Q: What does HSE06 give for monoclinic YScCu2Te4 (P2/m, monoclinic)?
A: The computed band gap is 0.94 eV.

Q: What does HSE06 give for cubic TiW (Fd-3m, cubic)?
A: The computed band gap is 0.00 eV.

Q: What does rVV10 give for orthorhombic CdYAl4 (Immm, orthorhombic)?
A: The computed band gap is 0.00 eV.

Task: estimate the M06-SX result for monoclinic K4HClBr2 (P2/m, monoclinic).
Answer: computed band gap 5.02 eV

Q: What does HISS+SOC give for orthorhombic Hf2Sn (Cmmm, orthorhombic)?
A: The computed band gap is 0.00 eV.

Task: estimate the HSE06 result for tetragonal AgZn2GaTe4 (I-42m, tetragonal).
Answer: computed band gap 1.62 eV

Q: What does HSEsol give for rhombohedral Co3PtSi4 (R3, rhombohedral)?
A: The computed band gap is 0.00 eV.

Q: What does DD-RSH-CAM give for half-Heusler ZrNiGe (+1.5% biaxial strain in the (001) plane)?
A: The computed band gap is 0.37 eV.

Task: estimate the WC result for trigonal RuAu (P-3m1, trigonal).
Answer: computed band gap 0.00 eV

Task: estimate the PBEsol+D3 result for tetragonal ZnPbP2 (I-42d, tetragonal) (on the lattice of ZnSnP2) (remark: doubtful: the gap is so narrow that the bands may be crossed or inverted).
Answer: computed band gap 0.04 eV

Q: What does DD-RSH-CAM give for MgTa2O6 (P42/mnm) (-1.6% uniaxial strain along [110])?
A: The computed band gap is 5.56 eV.
Measurements on unstrained MgTa2O6 (P42/mnm) find a band gap of 4.28 eV (absorption edge in optical transmission).

Task: estimate the HSE12s result for rhombohedral PbSn4Te5 (R-3m, rhombohedral).
Answer: computed band gap 0.35 eV

Q: What does MS-B86bl give for In2GaAlN4 (P-42m) (-2% biaxial strain in the (001) plane)?
A: The computed band gap is 0.82 eV.

Q: What does r2SCAN give for tetragonal AgCuHgPbTe4 (I-4, tetragonal) (on the lattice of AgCuHgGeTe4)?
A: The computed band gap is 0.00 eV.

Q: What does HISS give for orthorhombic In2Ga3AlSb6 (Pmm2, orthorhombic)?
A: The computed band gap is 0.88 eV.

Task: estimate the HSE06 result for hexagonal BaPdO3 (P6_322, hexagonal) (on the lattice of CaPdO3).
Answer: computed band gap 3.35 eV

Q: What does HSE06 give for LiZrCu4 (F-43m)?
A: The computed band gap is 0.00 eV.

Q: What does HSE06 give for tetragonal MgRhCu2 (I-4m2, tetragonal) (on the lattice of MgAgCu2)?
A: The computed band gap is 0.00 eV.

Task: estimate the r2SCANh result for monoclinic K2Ag2ZrSe4 (C2/m, monoclinic).
Answer: computed band gap 0.88 eV

Q: What does HSE03 give for spinel CdIn2O4 (Fd-3m) (-1% biaxial strain in the (110) plane)?
A: The computed band gap is 2.32 eV.

Task: estimate the HSEsol result for Cs2Bi2O5 (P1) (-1.5% uniaxial strain along [100]).
Answer: computed band gap 2.40 eV

Task: estimate the HSE06 result for rhombohedral ZnIn2SiO6 (R3, rhombohedral).
Answer: computed band gap 3.65 eV

Task: estimate the HSE06 result for AlB2P2As (Imm2) (at 2.5 GPa).
Answer: computed band gap 0.90 eV

Q: What does r2SCAN+D3(BJ) give for Rb4Na2AsP (P-6m2) (on the lattice of K4Na2AsP)?
A: The computed band gap is 0.82 eV.